compound & space group & system & method & remark & result & measured \\
\hline
AlYO3 & R-3c, No. 167 & +1.5% (0001) biaxial strain & DFT (LDA) & - & volume 10.0 Å^3/atom & unstrained AlYO3 (P63/mmc): volume = 12.34 Å³/atom (diffraction) \\
CdNaSb & Pnma, No. 62 & (001) biaxial strain, ε∥ = +1.6%, ε⊥ = 0 & DFT-PBEsol & - & avg. NN distance rNN 2.999 Å; shortest Cd–neighbor distance in the first coordination shell 2.876 Å; longest center-to-vertex distance in the Cd coordination polyhedron 2.979 Å & - \\
Co7Fe & P4/mmm, No. 123 & - & DFT-PBEsol & - & magnetic moment 1.79 μB per atom & - \\
Al2CuZr & P4/nmm, No. 129 & - & DFT-PBE & without LO-TO splitting & highest optical phonon frequency at Γ 330 1/cm & - \\
Al5CuPt & Cm, No. 8 & - & DFT-r2SCAN & - & heat of formation -0.35 eV per atom & - \\
Ta2Nb3C2N3 & Amm2 & -1% biaxial strain in the (001) plane & RPBE & - & mean density of states in a window of roughly ±0.2 eV centred on EF 0.491 states/eV per atom & - \\
ZnNi4Mn2Ge & C2/m, No. 12 & uniaxial strain ε = +2.4% along [001] & DFT-PBEsol & - & longest center-to-vertex distance in the Mn coordination polyhedron 2.685 Å; average transverse strain -0.866 % & - \\
zinc-blende SiGe & F-43m & - & SevenNet-l3i5 (machine-learned potential) & - & B0 79 GPa & - \\
GaB2As3 & Imm2, No. 44 & +0.5% (001) biaxial strain & DFT-PBE & - & reciprocal of the direction-averaged inverse hole effective mass 0.199 m₀; strain energy Es 0.542 meV atom⁻¹; avg. in-plane stress (+ = tension) 1.028 GPa & - \\
pseudocubic In2CdSe4 & - & (001) biaxial strain, ε∥ = +1%, ε⊥ = 0 & DFT (LDA) & - & me* 0.10 m₀ & unstrained In2CdSe4 (α, P-42m): electron mass = 0.15 m_e (300 K, thermoelectric power) \\
ScZnAlC2 & P-4m2 & at 8 GPa & DFT-HSE06 & - & calculated Eg^dir 1.377 eV & - \\
TaBiBa2O6 & P4/mmm, No. 123 & pressure: 7.5 GPa & DFT-r2SCAN & - & volume strain εV -5.031 % & - \\
HfSnS2Se2 & P2/m, No. 10 & - & PBE+D3(BJ) & - & density 6.080 g cm⁻³; avg. NN distance rNN 2.603 Å; lattice parameter a 5.949 Å; unit cell dimension b 3.693 Å; unit-cell edge length c 6.456 Å; cell angle beta (conventional cell) 91.60 deg & - \\
MgCdSnGeO6 & R3 & +3% biaxial strain in the (0001) plane, other dimensions held & optB88-vdW & - & calculated Eg^dir 1.298 eV & - \\
ErCuSn & F-43m & on the lattice of ErAuSn & DFT-PBEsol & - & mean density of states in a window of roughly ±0.2 eV centred on EF 2.785 states/eV per atom; mean magnitude of the group velocity on the Fermi surface 0.729 10⁵ m/s; spin polarization P close to the Fermi level -89.36 %; highest spin moment of any atom 2.538 μB & - \\
Te2MoO9 & P4/mmm, No. 123 & - & PET-OMat-S (machine-learned potential) & - & B0 158 GPa & - \\